With r2SCAN+U, we obtain for SrNi5Co2O14 [P-1] a calculated electronic band gap of 1.5 eV.
With r2SCAN+rVV10, we obtain for GeSb2Br2 [P-3m1] a compression modulus of 20 GPa.
With r²SCAN, we obtain for a (110) slab of TaFeSi2 [Pbam] a surface energy per unit area of 2.1 J/m^2.
With r²SCAN, we obtain for Fe3Ni5Al [Cmmm] a total magnetic moment per atom of 1.3 μB per atom.
With the study of doping limits (r2SCAN+rVV10, against HSE06's band edges), we obtain for Sr3BSbN2 [Pm-3m] a lowest Fermi level attainable by p-type doping, referenced to the VBM of 0.21 eV and an n-type Fermi-level limit below EC of -0.29 eV.
Calculations on Y4Ta12O35S [Cm] with r2SCANh yield a formation energy per atom of -3.2 eV atom⁻¹.
Calculations on Cr4GaB4 [P-4m2] with r²SCAN yield an average volume per atom of 9 Å3/atom.
Calculations on LaCo2Al9 [Cmc21] with r²SCAN yield a total magnetic moment per atom of 0.0 μB per atom.
With r²SCAN, we obtain for Ba2(O2)3 [C2/m] a formation energy per atom of -1.5 eV atom⁻¹.
Calculations on CsHfV12Sn7Sb7 [P-6m2] with r2SCAN+rVV10 yield a crystallographic density Dx of 7.31 g/cc, a formation energy with respect to competing phases of 13 meV atom⁻¹, an atomisation energy per atom of 4.22 eV atom⁻¹ and a N(EF) of 0.32 per eV per atom.
Calculations on Y7V8O24 [Cm] with r²SCAN yield an average volume per atom of 11 Å3/atom.
With r²SCAN, we obtain for a (0001) slab of Ta8Pt2C7 [R-3m] an energy of fluorine adsorption with the regularized-restored SCAN (r²SCAN) functional of 0.13 eV.
With r²SCAN, we obtain for Y2ScTiGe2 [P42/mmc] a compression modulus of 82 GPa.
With r²SCAN, we obtain for Co16Si15As [P1] a crystallographic density Dx of 7.02 g/cc, a formation energy with respect to competing phases of 35 meV atom⁻¹, an atomisation energy per atom of 5.07 eV atom⁻¹ and a N(EF) of 0.17 per eV per atom.
With r²SCAN, we obtain for a (10-12) slab of ThOsAlH2 [P63/mmc] an electron work function of 3.8 eV.
Calculations on H in an interstitial position in RbPd2 [Cmcm] with r²SCAN yield a H binding energy (one added atom) of 0.42 eV, a V(host + one H atom) − V(host) of 6.5 Å^3 and a change in total cell magnetisation on addition of one hydrogen atom of 0.00 Bohr magnetons.
Calculations on MgGaF5 [P-1] with r²SCAN yield an average volume per atom of 12 Å3/atom.
With r2SCAN+U, we obtain for La2MgHfO6 [R-3] a formation energy per atom of -3.7 eV atom⁻¹.
Calculations on CdSb2O6 [P42/mnm] with r²SCAN yield a calculated electronic band gap of 1.0 eV. Measurements on CdSb2O6 (P-31m) find a band gap of 3.48 eV (powder, diffuse reflectance).
Calculations on a (10-1) slab of phosphorus(V) oxide [C2/c] with r²SCAN yield an ionisation energy of 8.6 eV.
Calculations on SrGa2S4 [Fddd] with HSEsol yield a calculated Eg^dir of 3.90 eV, a calculated SOC-corrected band gap of 3.88 eV and a crystallographic density Dx of 3.68 g/cc. As measured, it has a band gap of 4.4 eV (orthorhombic).
Calculations on W3O8(SO4) [P21] with HSE06+D3 yield a calculated Eg^dir of 2.87 eV, a calculated SOC-corrected band gap of 2.84 eV, a crystallographic density Dx of 6.07 g/cc and a formation energy with respect to competing phases of 58 meV atom⁻¹.
With r²SCAN, we obtain for TaNb2Re3 [Pm] a crystallographic density Dx of 15.56 g/cc, a formation energy with respect to competing phases of 188 meV atom⁻¹, an atomisation energy per atom of 7.46 eV atom⁻¹ and a N(EF) of 0.61 per eV per atom.
Calculations on Pd on Ag's site in Ag3ScSb2S6 [R-3] with the study of a defect (r2SCAN, against HSE06's band edges, with one trapped carrier's self-interaction removed) yield a formation energy of the defect with the Fermi level at mid-gap, under growth conditions that favour it of 0.61 eV.